formula & symmetry & case & theory & result & lab value \\
\hline
GeSiO4 & P21 & +1.5% uniaxial strain along [100] & DFT (r2SCAN) & a 5.025 Å; cell length b 8.408 Å; unit cell dimension c 5.101 Å; ρ 2.914 g/cm³; mean nearest-neighbour (NN) spacing 1.632 Å; shortest Ge nearest-neighbour distance 1.720 Å & - \\
YHfNbAl & Pmm2, No. 25 & - & DFT-PBE & a 3.136 Å; cell length b 4.954 Å; unit cell dimension c 5.562 Å; ρ 7.442 g/cm³; mean nearest-neighbour (NN) spacing 3.004 Å & - \\
W$_{4}$MoN$_{5}$ & P$\bar{6}$m2, No. 187 & - & DFT-PBEsol & a 2.845 Å; unit cell dimension c 14.36 Å; ρ 14.86 g/cm³; mean nearest-neighbour (NN) spacing 2.171 Å; shortest N nearest-neighbour distance 2.146 Å; d$_{max}$ from N to its first coordination shell 2.209 Å & - \\
Sb2SSeTe & R3m & -2.25% biaxial strain in the (0001) plane & PBE+D3(BJ) & a 3.967 Å; unit cell dimension c 28.91 Å; ρ 6.098 g/cm³; mean nearest-neighbour (NN) spacing 2.850 Å; shortest Te nearest-neighbour distance 2.934 Å; d$_{max}$ from Te to its first coordination shell 2.934 Å & - \\
thortveitite-type In$_{2}$Si$_{2}$O$_{7}$ & - & - & DFT-PBE & a 6.720 Å; cell length b 8.746 Å; unit cell dimension c 4.763 Å; ρ 4.843 g/cm³; mean nearest-neighbour (NN) spacing 1.732 Å; angle between the a and c axes of the conventional cell 103.0 deg & a = 6.626, b = 8.604, c = 4.707 Å (single crystal, 300 K, single-crystal X-ray diffraction, on the paper's own axes), density = 5112 kg/m³ \\
InVTe4 & P21/m & spins ferromagnetic & PBE+D3(BJ) & a 6.974 Å; cell length b 3.661 Å; unit cell dimension c 12.86 Å; ρ 6.970 g/cm³; mean nearest-neighbour (NN) spacing 2.784 Å; angle between the a and c axes of the conventional cell 101.1 deg & - \\
Hf$_{3}$Nb$_{3}$Al$_{2}$C$_{4}$ & P$\bar{3}$m1, No. 164 & - & DFT-PBE & a 3.214 Å; unit cell dimension c 19.37 Å; ρ 8.778 g/cm³; mean nearest-neighbour (NN) spacing 2.336 Å; shortest Nb nearest-neighbour distance 2.187 Å; d$_{max}$ from Nb to its first coordination shell 2.273 Å & - \\
CuBiOTe & P4/nmm, No. 129 & - & DFT-PBE & a 4.061 Å; unit cell dimension c 9.733 Å; ρ 8.611 g/cm³; mean nearest-neighbour (NN) spacing 2.522 Å; shortest Bi nearest-neighbour distance 2.374 Å; d$_{max}$ from Bi to its first coordination shell 2.374 Å & a = 4.042, c = 9.532 Å (powder XRD) \\